Simulation summary

AlGaP2 (Ima2) | PET-OMAD-S (machine-learned potential) | configurational energy (P4̄m2 ordering taken as zero) -0.630 meV/atom
trigonal LaYO₃ (P3m1), uniaxial strain ε = -2.25% along [11̄00] | MACE-MPA-0 (machine-learned potential) | average volume per atom 15 Å³/atom
Cs4K2Co2O5 (C2/m) | PBE+U | lattice parameter a 7.182 Å | b 12.17 Å | unit cell dimension c 7.130 Å | β angle of the conventional unit cell 93.80 deg
Al4P2AsSb (Cm), on the lattice of Ga4P2AsSb | HSE06 | theoretical min. direct gap 1.432 eV
hexagonal KS (P6₃/mmc) | GW (G₀W₀@PBEsol) | theoretical min. direct gap 3.628 eV
polar orthorhombic ZrO₂ | rigid-ion Morse (force field) | average volume per atom 11 Å³/atom [experiment: volume 11.28 Å³/atom (diffraction)]
tetragonal LiAsZr₂O₆ (P4/mmm), at the lattice parameters of LiSbZr₂O₆ | PBE | nearest-neighbor distance averaged over all atoms 2.217 Å | average distance from the As site to its 12 nearest neighbors 2.770 Å
Cs2NaInF6 (Fm-3m) | PBEsol | calculated density 4.925 g/cc | nearest-neighbor distance averaged over all atoms 2.327 Å | lattice parameter a 8.871 Å | average distance from the Na site to its 6 nearest neighbors 2.343 Å [experiment: density 4.87 g/cm³ (K2NaCrF6 type, X-ray density), a = 8.905 Å (diffraction)]
wurtzite Si₀.₅Ge₀.₅ | revPBE (remark: without LO-TO splitting) | highest Γ-point phonon frequency 395 cm^-1 [experiment: Si0.5Ge0.5 (diamond-type random alloy, Fd-3m): highest zone-centre phonon 490 cm⁻¹ (film, 300 K, Raman scattering)]
rutile TiO₂ (P4₂/mnm), (110) in-plane biaxial strain of +2.4% | HSEsol | theoretical min. direct gap 3.142 eV [experiment: unstrained TiO2 (rutile, P42/mnm): smallest direct gap 3.2 eV]
orthorhombic GeSc₂Se₂Te₂ (Imm2), uniaxial strain ε = -1.2% along [001] | PET-OMAD-S (machine-learned potential) | average volume per atom 25 Å³/atom
InGa2AlAs4 (R3m) | GFN1-xTB (tight binding) | average volume per atom 24 Å³/atom
Y2CoZn4Pb4 (Pmm2), +2% biaxial strain in the (010) plane | PET-OMat-S (machine-learned potential) | E_strained − E_unstrained 4.336 meV/atom | average in-plane stress (σ_xx + σ_yy)/2 (tensile > 0) 1.453 GPa
2H-CuGaO₂, -1.5% (0001) biaxial strain, out-of-plane dimension fixed | GW (G₀W₀@PBE) | theoretical energy band gap 2.0 eV [experiment: unstrained CuGaO2 (delafossite): optical gap 3.6 eV (direct absorption edge)]
tetragonal NbAs (I4₁md), (001) in-plane biaxial strain of +2% | WC | average volume per atom 18 Å³/atom [experiment: unstrained NbAs (I41md): volume 17.39 Å³/atom (diffraction)]
orthorhombic Ge₂SnSiO₈ (Pmmm) | r2SCAN+rVV10 | theoretical energy band gap 2.3 eV
BSb (P-6m2) | rev-vdW-DF2 | average volume per atom 23 Å³/atom
monoclinic Mg₅CdO₆ (Cm) | MACE-MPA-0 (machine-learned potential) | average volume per atom 12 Å³/atom
MoCoSi (Amm2), +0.5% uniaxial strain along [001] | PBEsol | longest Mo–neighbour distance in the first coordination sphere 2.915 Å | average transverse strain -0.126 %
cubic LiCdF₃ (Pm3̄m) | PET-MAD-S 1.6 (machine-learned potential) | bulk modulus B 67 GPa
tetragonal Sr₂ZnN₂ (I4/mmm) | PBEsol (remark: doubtful) | ε(0) 17
rhombohedral ZnTiO₃ (R3̄c) | PBEsol | enthalpy of formation -2.4 eV per atom [experiment: ZnTiO3 (R-3): formation enthalpy -309.1 kcal/mol, or -2.681 eV/atom (298 K)]
In2SbAs (P-4m2), at 4 GPa | PBE | lattice parameter a 4.423 Å | unit cell dimension c 6.238 Å | calculated density 5.802 g/cc | nearest-neighbor distance averaged over all atoms 2.676 Å
wurtzite InAs (P6₃mc) | LAK | average volume per atom 30 Å³/atom [experiment: InAs (F-43m): volume 27.79 Å³/atom (diffraction)]